Simulation summary

[PBE] Pb4S2SeTe (R3m, #160): bulk modulus = 47 GPa
[PBE] CGeSi2 (P-4m2, #115): bulk modulus = 114 GPa
[PBEsol] Cd4ZnS3Se2 (Imm2): bulk modulus = 60 GPa
[SevenNet-l3i5 (machine-learned potential)] Cd4SSe2Te (P-42m, #111): bulk modulus = 44 GPa
[PET-OMAD-S (machine-learned potential)] Ge2Si2TaW (C2/m, #12): bulk modulus = 181 GPa
[PBEsol] Mo3N2Ti (Imm2, #44): bulk modulus = 287 GPa
[LDA] rock-salt NSc: bulk modulus = 228 GPa [expt.: bulk modulus 221 GPa (powder, synchrotron XRD in a diamond anvil cell to 53.9 GPa)]
[MACE-MPA-0 (machine-learned potential)] AgAuCd2Sb2 (R3m, #160): bulk modulus = 63 GPa
[LDA] AlBGa2P4 (P-42m, #111): bulk modulus = 106 GPa
[PET-OMAD-S (machine-learned potential)] BrClCs2 (Fm-3m, #225): bulk modulus = 17 GPa
[Stillinger-Weber (force field)] Hg2S3SeZn2 (P3m1, #156): bulk modulus = 76 GPa
[GFN1-xTB (tight binding)] Ge2SiSn3 (Imm2, #44): bulk modulus = 65 GPa
[PBE] GeSiO4 (P21/c): bulk modulus = 234 GPa
[r2SCAN+D3(BJ)] GaN2Sc (P3m1, #156): bulk modulus = 165 GPa
[PET-MAD-S 1.6 (machine-learned potential)] Y2ScInN4 (R3m): bulk modulus = 166 GPa
[PBE] NRuTa (P4/nmm, #129): bulk modulus = 293 GPa